Li3NbS4 (space group P-43m, No. 215), (001) biaxial strain, ε∥ = +2.25%, ε⊥ = 0 by DFT (PBEsol) → lowest optical phonon frequency at Γ (imaginary shown as negative) 88.67 cm⁻¹
Pt2AgCu5 (space group Cmmm, No. 65) by DFT (PBEsol) → cell volume per atom 13 A^3/atom
zinc-blende GaAs by DFT (LDA) → cell volume per atom 22 A^3/atom; vs experiment: volume = 22.59 Å³/atom (diffraction)
CoAg (space group P-6m2, No. 187), -2% (11-20) biaxial strain by DFT (PBEsol) → unit-cell parameter a 2.638 Å, c-axis length 4.385 Å, mass per unit volume 10.27 g/cc, average nearest-neighbor distance 2.638 Å, minimum distance from Co to its nearest neighbors 2.638 Å, longest Co bond length in the first coordination shell 2.719 Å